Calculated properties

formula; symmetry; system; method; remark; result; expt.
InGeGaTe3; Fmm2; -; DFT (r2SCAN); -; volume 28.2 Å³/atom; -
MoCo3; I4/mmm; -; SevenNet-0 (machine-learned potential); -; E_form -0.12 eV atom⁻¹; MoCo3 (P63/mmc): formation enthalpy = -21.2 kJ/mol (298 K, solid-electrolyte emf data)
Ti2In2N; R-3m; -; PBEsol+DMFT; -; "highest long-lived on-site d-electron moment in the paramagnetic (PM) phase 0.130 μ_B; largest equal-time local magnetic moment of any d shell 1.570 μ_B; quasiparticle mass enhancement 1.182"; -
Pt3CuAl2; P3m1; (0001) biaxial strain, ε∥ = +3.6%, ε⊥ = 0; DFT (PBEsol); -; lowest zone-centre optic mode frequency (negative when imaginary) 28.37 1/cm; -
SnB2TiS6; R-3; biaxial ε∥ = +1%, (0001) plane; HSEsol; -; calculated VBM–CBM gap 0.82 eV; -
HgMgSe2; Pmc21; biaxial ε∥ = +3.6%, (001) plane; PET-OMAD-S+D3(BJ) (machine-learned potential); -; lowest zone-centre optic mode frequency (negative when imaginary) 16.32 1/cm; -
HgIn4Sb4Se; R3m; on the lattice of HgIn4As4Se; PET-OMat-S (machine-learned potential); -; lowest zone-centre optic mode frequency (negative when imaginary) -25.34 1/cm; -
Ta2Ru; P-3m1; -; DFT (PBEsol); -; room-temperature resistivity 12.9 micro-ohm cm; -
Pd4AuSn; C2/m; ε_[001] = -1.5%, uniaxial; DFT (PBEsol); -; lowest zone-centre optic mode frequency (negative when imaginary) 96.34 1/cm; -
CdZnPb2As4; I-4; -; PET-OMat-S (machine-learned potential); without LO-TO splitting; highest phonon wavenumber at q = 0 (without LO–TO splitting) 206 1/cm; -
Mo2SSeTe2; R3m; -; hybrid DFT (HSE06); doubtful: it includes the strain energy of another functional's geometry; E_form -0.50 eV atom⁻¹; -
Ti2S2SeTe; P3m1; -; hybrid DFT (HSE06); -; average DOS within approximately ±0.2 eV of the Fermi level 0.268 states/eV per atom; -
CaFe2Si2; I4/mmm; [100] axis strained by +2%, remaining dimensions unchanged; DFT (r2SCAN); -; "average DOS within approximately ±0.2 eV of the Fermi level 0.505 states/eV per atom; spin polarization P close to the Fermi level 17.81 %; maximum site-projected spin moment 2.348 μ_B; ΔE vs. the undeformed cell 2.466 meV/atom; uniaxial stress (tension positive) 2.471 GPa"; -
Pb2Si3C4Ge; R3m; under 6 GPa pressure; HSEsol; -; volume 14.3 Å³/atom; -
RhSn2; Fm-3m; -; mBEEF; -; E_form -0.53 eV atom⁻¹; -
B2 CoHf; Pm-3m; -; DFT (r2SCAN); -; net magnetization 0.49 μB per atom; -